Calculations on Sb6S4Se2Te3 (Cm) with HSE06+D3(BJ) yield a calculated E_g (direct) of 0.558 eV.
Calculations on tetragonal ordered Sc2Si0.5Ge0.5O5 (I-4m2, no. 119) with RS-DDH yield a calculated E_g (direct) of 5.466 eV.
Calculations on CuBC4N4 (P-43m) (-1% biaxial strain in the (110) plane) with HSE06 yield a calculated E_g (direct) of 4.929 eV, a strain-induced change in total energy of 0.578 meV per atom and an average in-plane stress (σ_xx + σ_yy)/2 (tensile > 0) of -0.481 GPa.
Calculations on monoclinic C2H3N (P2_1/c, no. 14) with DD-r2SCANH yield a calculated E_g (direct) of 11.03 eV.
With HSE06, we obtain for rhombohedral ordered Ga0.2Al0.8P0.2As0.8 (R3m, no. 160) ([1-100]–[11-20] shear strain: +2.25%) a calculated E_g (direct) of 2.212 eV.
With SOGGA11, we obtain for monoclinic C6F4I2 (P2_1/c, no. 14) a calculated E_g (direct) of 3.211 eV.
Calculations on Cs2NaSbO4 (I-4) (at 1.5 GPa) with HSE06 yield a calculated E_g (direct) of 4.615 eV.
Calculations on orthorhombic Al5AsGaP5 (Pmm2, no. 25) with GLLB-SC yield a calculated E_g (direct) of 2.589 eV.
With GW (G0W0@PBE), we obtain for trigonal Al5GaP6 (P31m, no. 157) (under uniaxial strain of +1% in the [11-20] direction) a calculated E_g (direct) of 2.896 eV.
With SCAN+rVV10, we obtain for tetragonal Ba2CdH6 (I4/mmm, no. 139) a calculated E_g (direct) of 2.889 eV.
Calculations on monoclinic In6S7 (P2_1/m, no. 11) with PBEsol (remark: doubtful: the gap is so narrow that the bands may be crossed or inverted) yield a calculated E_g (direct) of 0.035 eV. When it is measured, the band gap is 0.64 eV (single crystal, electrical conductivity and Hall coefficient against temperature).
With HSE06, we obtain for rhombohedral MgPb3S3Se (R3m, no. 160) a calculated E_g (direct) of 1.147 eV.
With HSE06, we obtain for orthorhombic ordered PbZn3Se2Te1.5S0.5 (Fmm2, no. 42) a calculated E_g (direct) of 1.738 eV.
With PBEsol0, we obtain for tetragonal F2O3Sr2Ti (P4/nmm, no. 129) a calculated E_g (direct) of 5.396 eV.
Calculations on triclinic AsBi2S6SbSe2 (P1, no. 1) (in the unit cell of In2SbAsS6Se2) with TPSSh yield a calculated E_g (direct) of 2.417 eV.
Calculations on tetragonal ordered Cs0.25Rb0.25K0.5SrBi (I4mm, no. 107) (+1.6% (001) biaxial strain, out-of-plane dimension fixed) with HSE06 yield a calculated E_g (direct) of 1.216 eV, a hole effective mass (harmonic mean over directions) of 0.852 m_0 and a median ħω of optical transitions of 3.358 eV.
Calculations on rhombohedral AlB2Ga2N5 (R3m, no. 160) with LDA yield a calculated E_g (direct) of 3.386 eV.
With GLLB-SC, we obtain for triclinic C6H4ClNO2 (P1, no. 1) (at 2 gigapascals) a calculated E_g (direct) of 4.619 eV.
Calculations on Ba2LuBiO6 (R-3) with r2SCAN yield a calculated E_g (direct) of 2.453 eV.
Calculations on Cd6BeS3Te4 (R3m) (at 4 GPa) with HSE06 yield a calculated E_g (direct) of 1.004 eV.
Calculations on rhombohedral ordered InTe0.5Se0.25S0.25 (R3m, no. 160) with HSE06+D3 yield a calculated E_g (direct) of 0.988 eV.
With r2SCAN+rVV10, we obtain for NaInSe2 (I-42d) a calculated E_g (direct) of 1.912 eV.
With DD-RSH-CAM, we obtain for monoclinic As5Ga6P (C2, no. 5) a calculated E_g (direct) of 1.573 eV.
Calculations on orthorhombic ordered Ga0.5In0.5P0.5As0.5 (Pmm2, no. 25) (at 1 gigapascals) with r2SCAN yield a calculated E_g (direct) of 0.802 eV.
With PBE0, we obtain for triclinic C11H6ClO3P (P-1, no. 2) a calculated E_g (direct) of 4.168 eV.
Calculations on triclinic C14H14N4O6 (P-1, no. 2) (at 0.5 gigapascals) with DD-RSH-CAM yield a calculated E_g (direct) of 6.019 eV.
Calculations on hexagonal CaCdOS (P6_3mc, no. 186) (in the unit cell of CaZnOS) with HSE06 yield a calculated E_g (direct) of 3.286 eV.
Calculations on YGaN2 (P3m1) (on the lattice of InGaN2) with HSE06@PBE yield a calculated E_g (direct) of 3.033 eV.
Calculations on ZnTiF6 (Fm-3m) (at 4 GPa) with evGW0@r2SCAN (remark: doubtful: the step to a band edge, which was taken from another method's bands, may not hold here) yield a calculated E_g (direct) of 10.13 eV.
With r2SCANh, we obtain for triclinic C20H16Br2 (P-1, no. 2) (at 4.5 gigapascals) a calculated E_g (direct) of 4.007 eV.
Calculations on monoclinic C8H18As2O4 (C2/m, no. 12) with TASK yield a calculated E_g (direct) of 5.570 eV.
With LC-ωPBE, we obtain for monoclinic Ag4GeTe8TiZn2 (C2, no. 5) a calculated E_g (direct) of 5.775 eV.